First-principles data

Formula & Symmetry & Case & Theory & V/N [Å^3/atom] & experiment \\
\hline
ZrF$_2$ & I4/mmm & - & r2SCAN & 12.7 & - \\
Li3Sb & Fm-3m & -2.25% uniaxial strain along [111] & MACE-MPA-0 (machine-learned potential) & 17.2 & unstrained Li3Sb (Fm-3m): volume = 17.64 Å³/atom (diffraction) \\